Computed values

PBEsol run on ordered Sn0.25Si0.75O2 (C2/m) finished: shortest O–neighbor distance in the first coordination shell = 1.764 angstrom, longest O bond length in the first coordination shell = 2.006 angstrom
PBEsol run on A7 antimony, -2.4% strain applied along the [0001] axis finished: ΔE vs. the undeformed cell = 2.580 meV per atom, applied uniaxial stress (σ > 0 for tension) = -1.075 GPa
PET-OMat-S (machine-learned potential) run on ordered MnS0.5Te0.5 (R-3m) (remark: not the ground state) finished: ΔEf = -0.27 eV/atom
PBEsol run on YGaO3 (R-3), R-3-ordered, unlike-pair fraction 43% finished: ΔEf = -2.62 eV/atom
PBE+D3(BJ) run on sodium tetrachloroindate (NaInCl4) (P3m1), using the NaInBr4 cell parameters finished: average nearest-neighbour interatomic distance = 2.804 angstrom, d_avg (Cl site to first-shell neighbours) = 2.902 angstrom
PBE+D3(BJ) run on HfPtS2Se2 (P2/m) finished: density ρ = 7.704 g cm⁻³, average nearest-neighbour interatomic distance = 2.488 angstrom, cell parameter a = 5.896 angstrom, b-axis length = 3.661 angstrom, lattice parameter c = 5.976 angstrom, lattice angle β of the conventional cell = 95.55 deg
PBE run on CsPt2Se3 (R-3m), (0001) biaxial strain, ε = +1% finished: CBM effective mass = 0.40 m_0
PBE+U run on Sr2CuSbO6 (Fm-3m) finished: mean density of states in a window of roughly ±0.2 eV centred on EF = 0.349 states/eV per atom, largest local magnetic moment (spin contribution) = 0.000 μB
PBE run on Li3Mg5 (P3m1), using the Li3Ag5 cell parameters finished: mean density of states in a window of roughly ±0.2 eV centred on EF = 0.370 states/eV per atom
MACE-MPA-0+D3(BJ) (machine-learned potential) run on ordered PbHf0.5Ti0.5O3 (P4mm), +1% strain applied along the [001] axis finished: atomic volume = 13.7 Å3/atom
TPSS run on HfZr2N3 (C2/m) finished: calculated energy gap = 0.00 eV
PBE0 run on ordered Mg0.5Zn0.5O (Cm) finished: calculated direct gap Eg,dir = 4.339 eV; vs measured: Mg0.5Zn0.5O (alloy, P63mc): band gap 4.5 eV (film)
LDA run on WTiSe2Te2 (P-6m2), (0001) biaxial strain, ε = +1.5% (remark: doubtful: the average over energy may be far from the value at the Fermi level itself, and can even change the other way) finished: mean density of states in a window of roughly ±0.2 eV centred on EF = 0.461 states/eV per atom
rSCAN run on γ-Si3N4 (Fd-3m), at 4 GPa (remark: doubtful: it includes the strain energy of another functional's geometry) finished: H − H(I-43d) = 32.47 meV per atom
PBEsol run on ordered W0.5Mo0.5 (Pmm2), -1.2% strain applied along the [010] axis finished: mean density of states in a window of roughly ±0.2 eV centred on EF = 0.546 states/eV per atom, applied uniaxial stress (σ > 0 for tension) = -4.066 GPa
rSCAN run on mercurous iodide (HgI) (P63mc) (remark: doubtful: it includes the strain energy of another functional's geometry) finished: ΔEf = -0.11 eV/atom; vs measured: Hg2I2 (I4/mmm): formation enthalpy -119.1 kJ/mol, or -0.3086 eV/atom (298 K, tabulated standard value)
r2SCAN+rVV10 run on WSnSe4 (P3m1) finished: cell parameter a = 3.617 angstrom, lattice parameter c = 12.53 angstrom, density ρ = 7.234 g cm⁻³, average nearest-neighbour interatomic distance = 2.620 angstrom
r2SCAN run on Nb2VN3 (P-6m2), (0001) biaxial strain, ε = +2.4% finished: out-of-plane strain normal to (0001) = -0.731 %
PBE+U run on Gd2Au2Cd (P4/mbm) finished: ΔEf = -0.72 eV/atom
RPBE run on ScIn2AlO6 (R3), +2% uniaxial strain along [0001] finished: CBM effective mass = 0.33 m_0
GW (G₀W₀@PBE) run on ordered Si0.625Ge0.375 (P-43m), (111) biaxial strain, ε = -2.4% finished: calculated direct gap Eg,dir = 0.694 eV
PBE run on Ag3In3Bi2 (Pmm2), under an applied pressure of 4 GPa finished: mean density of states in a window of roughly ±0.2 eV centred on EF = 0.413 states/eV per atom
r2SCAN run on CrTaO4 (Cmmm), -3% biaxial strain in the (001) plane finished: total magnetic moment per atom = 0.50 Bohr magnetons per atom
GFN1-xTB (tight binding) run on ordered Ge0.5Si2.5N4 (I-4), (001) biaxial strain, ε = +1.6% finished: atomic volume = 10.8 Å3/atom
MACE-MPA-0 (machine-learned potential) run on CuNi4GaSe8 (F-43m) finished: isotropic aggregate VP = 4.197 km s⁻¹, polycrystalline transverse sound velocity = 2.089 km s⁻¹, Debye temperature from elastic wave velocities = 260.6 K
PBE+D3(BJ) run on GaSBr (Pmmn), -3.6% axial strain along [010] at fixed cross-section (remark: doubtful) finished: average high-frequency dielectric constant = 6.581, isotropically averaged refractive index n(λ → ∞) = 2.565
WC run on Li2NbAsO6 (R3) (remark: doubtful: it includes the strain energy of another functional's geometry) finished: ΔEf = -2.05 eV/atom
LDA (VWN) run on BiRuO3 (R3c) finished: mean density of states in a window of roughly ±0.2 eV centred on EF = 0.631 states/eV per atom
PET-OMat-S (machine-learned potential) run on V2PtNiSi2 (R3m) finished: atomic volume = 15.0 Å3/atom
Stillinger-Weber (force field) run on Hg3Zn3SeTe5 (P3m1), (0001) biaxial strain, ε = +1% finished: atomic volume = 30.2 Å3/atom
PBEsol run on InSc2BN4 (Cm), (010) biaxial strain, ε = +1.5% (remark: doubtful) finished: directional harmonic mean hole mass ⟨1/mh*⟩⁻¹ = 0.299 m_0
WC run on BaCoSO (Cmcm), (100) biaxial strain, ε = +2% finished: total magnetic moment per atom = 0.75 Bohr magnetons per atom